Calculated properties

Experiment gives LaS (Fm-3m) a volume of 24.24 Å³/atom (diffraction).
Task: estimate the CHGNet 0.3.0 (machine-learned potential) result for NaCl-type LaS.
Answer: V/N 25.4 Å³/atom

Q: What does PBEsol give for PdPtTe2Se2 (P3m1) (ε = +3% along [11-20], all other strain components zero)?
A: The density of states within about 0.4 eV of the Fermi energy is 0.380 states/eV per atom, the E_strain is 9.057 meV/atom and the uniaxial stress σ (positive in tension) is 4.410 GPa.

As measured, HfO2 (monoclinic, P21/c) has a smallest direct gap of 5.61 eV (powder, 300 K, diffuse reflectance).
Q: What does HSE06@PBE give for rutile HfO2 (P42/mnm)?
A: The calculated min. direct gap is 5.768 eV.

Q: What does PET-MAD-S 1.6+D3(BJ) (machine-learned potential) give for wurtzite GaSb (P63mc)?
A: The V/N is 28.4 Å³/atom.

Measurements on unstrained NbCuO3 (C2/m) find a volume of 13.54 Å³/atom (diffraction).
Task: estimate the LDA result for NbCuO3 (R-3c) (-1.2% [1-100] uniaxial strain).
Answer: V/N 10.6 Å³/atom

Q: What does PBEsol give for BiScO3 (P63/mmc)?
A: The mass per unit volume is 6.668 g cm⁻³, the mean nearest-neighbour distance is 2.226 Å, the lattice parameter a is 3.688 Å, the unit-cell parameter c is 12.77 Å and the average distance from the Bi site to its 5 nearest neighbors is 2.217 Å.

Q: What does HSEsol give for a two-dimensional crystal of CoPS3?
A: The magnetic moment is 0.02 μ_B/atom.

Task: estimate the PBE result for ReMoS2Se2 (P3m1) (remark: doubtful: it includes the strain energy of another functional's geometry).
Answer: E_form -0.48 eV per atom